Simulation summary

Calculations on InSc$_{3}$Y$_{2}$N$_{6}$ [Pm] with DFT-PBE yield a mean interatomic distance between scandium and its 5 nearest neighbouring atoms of 2.233 angstrom and a mean interatomic distance between indium and its 5 nearest neighbouring atoms of 2.286 angstrom.
When Ga2S3 (Cc) is measured, the volume is 21.34 Å³/atom (294 K, diffraction). Calculations on gallium(III) sulfide [R$\bar{3}$c] with PET-OMat-S (machine-learned potential) yield a volume per atom of 19 Å^3/atom.
With optB86b-vdW, we obtain for a (001)-oriented epsilon-FeSi-type nickel monosilicide surface (6.8 Å slab) a density of states within about 0.2 eV of the Fermi energy of 0.386 states/eV per atom.
With PET-OMat-S (machine-learned potential), we obtain for a (100)-oriented Pb$_{7}$La$_{3}$ surface [Cmmm] (7.1 Å slab) a γ$_{surf}$ of 0.6 J m⁻².
With EAM (force field), we obtain for a (010)-oriented Mo$_{2}$W$_{2}$Ta surface [Fmm2] (6.8 Å slab) a γ$_{surf}$ of 2.3 J m⁻².
With SevenNet-l3i5 (machine-learned potential), we obtain for a (001)-oriented Al$_{2}$ScInO$_{6}$ surface [P2$_{1}$/c] (10.3 Å slab) a γ$_{surf}$ of 1.0 J m⁻².
With DFT-PBE, we obtain for a (010)-oriented MoHf surface [Cmmm] (12.3 Å slab) a work function of 4.0 eV.
Calculations on substitutional zinc on the boron site (next to 3 N) in B₄N₃As [Pmm2, No. 25] (1 in every 16 substituted) with DFT-PBEsol yield a ΔE$_{sub}$ of 2.0 eV.
Calculations on a two-dimensional crystal of PbSiAsSb [R3m] (1-layer) with DFT (LDA) (remark: doubtful) yield an ionization potential (IP) of 5.0 eV.
Calculations on a neutral S vacancy (next to 3 Ta) in FeTaS4 [P-6m2] (24-atom cell, from the pure elements) with PBE+D3(BJ) yield an energy of formation of 3.2 eV.
Calculations on the (11-20) surface of TiW2CN2 [P-6m2] (8.6 Å film) with DFT-PBE yield a work function of 4.4 eV.
Calculations on BiPb [P4/mmm] with DFT-PBE yield a density of states within about 0.2 eV of the Fermi energy of 0.528 states/eV per atom and a mean Fermi velocity ⟨v$_{F}$⟩ of 11.02 10⁵ m/s.